CrOCl (Pmmn): theory against experiment

### Curie-Weiss temperature
| source | value | notes |
|---|---|---|
| r2SCAN+U+rVV10 | 127 K | calculated |
| r2SCAN+U+rVV10 fit to orders | 127 K | calculated |
| expt. | 19.2 K | from the magnetic susceptibility, on a single crystal |

### Bulk modulus
| source | value | notes |
|---|---|---|
| vdW-DF2, Reuss's bound, as under hydrostatic pressure | 28.1 GPa | calculated |
| PBE0 | 26.8 GPa | calculated |
| r2SCANh, Reuss's bound, as under hydrostatic pressure | 14.2 GPa | calculated |
| MS2 | 30.9 GPa | calculated |
| optB86b-vdW, Reuss's bound, as under hydrostatic pressure | 28.2 GPa | calculated |
| optB88-vdW | 45.8 GPa | calculated |
| r2SCAN0 | 38 GPa | calculated |
| vdW-DF3-opt2 | 45.7 GPa | calculated |
| r2SCAN+D4 | 47.4 GPa | calculated |
| r2SCAN+U+rVV10 | 50 GPa | calculated |
| r²SCAN | 36.6 GPa | calculated |
| PBEsol | 25.9 GPa | calculated |
| vdW-DF-cx | 35.5 GPa | calculated |
| LDA | 48.5 GPa | calculated |
| expt. | 29 GPa | orthorhombic FeOCl-type layered ambient phase, single crystal, single-crystal x-ray diffraction in diamond anvil cell |

### Formation energy
| source | value | notes |
|---|---|---|
| HSE06 | -1.942 eV/atom | calculated |
| PBE0 | -1.948 eV/atom | calculated |
| vdW-DF2 | -1.904 eV/atom | calculated |
| r2SCAN0 | -2.162 eV/atom | calculated |
| PBEsol | -1.606 eV/atom | calculated |
| r2SCAN+D4 | -2.069 eV/atom | calculated |
| HSEsol | -1.995 eV/atom | calculated |
| LDA | -1.723 eV/atom | calculated |
| PBE+D3 | -1.622 eV/atom | calculated |
| r2SCANh | -2.086 eV/atom | calculated |
| SCAN | -2.089 eV/atom | calculated |
| PBE | -1.601 eV/atom | calculated |
| r²SCAN | -2.013 eV/atom | calculated |
| optB86b-vdW | -1.749 eV/atom | calculated |
| expt. | -139 kcal/mol, or -2.01 eV/atom | formation enthalpy |
| expt. | -566.47 kJ/mol, or -1.957 eV/atom | formation enthalpy, 298 K |

### Band gap
| source | value | notes |
|---|---|---|
| LDA | 1.02 eV | calculated |
| PBEsol with ACBN0's U's, on the r2SCAN+U+rVV10 structure | 1.09 eV | calculated |
| PBE | 1.23 eV | calculated |
| LDA+U | 1.13 eV | calculated |
| revPBE+D3 | 1.29 eV | calculated |
| r2SCANh, on the r2SCAN+U+rVV10 structure | 2.83 eV | calculated |
| r²SCAN | 1.57 eV | calculated |
| PBEsol | 1.15 eV | calculated |
| PBE0 | 4.19 eV | calculated |
| G₀W₀@r2SCAN+U with spin-orbit coupling, on the r2SCAN+U+rVV10 structure | 3.38 eV | calculated |
| vdW-DF2 | 1.33 eV | calculated |
| HSE06, on the r2SCAN+U+rVV10 structure | 3.29 eV | calculated |
| PBE+D3 | 1.26 eV | calculated |
| HSE06 | 3.29 eV | calculated |
| expt. | 2.8 eV | - |
| expt. | 3.2 eV | - |

### Lattice thermal conductivity at 300 K
| source | value | notes |
|---|---|---|
| r2SCAN+U+rVV10 | 28 W/(m K) | calculated |
| expt. | 2.18 W/(m K) | thermal conductivity, single crystal, along c, 300 K, frequency-domain thermoreflectance |

### Density
| source | value | notes |
|---|---|---|
| PBE+U | 3.09 g/cm³ | calculated |
| r2SCAN+U | 3.46 g/cm³ | calculated |
| rev-vdW-DF2 | 3.634 g/cm³ | calculated |
| r2SCAN+rVV10 | 3.64 g/cm³ | calculated |
| PBE | 3.15 g/cm³ | calculated |
| r²SCAN | 3.47 g/cm³ | calculated |
| r2SCAN+U+rVV10 | 3.62 g/cm³ | calculated |
| expt. | 3.5 g/cm³ | - |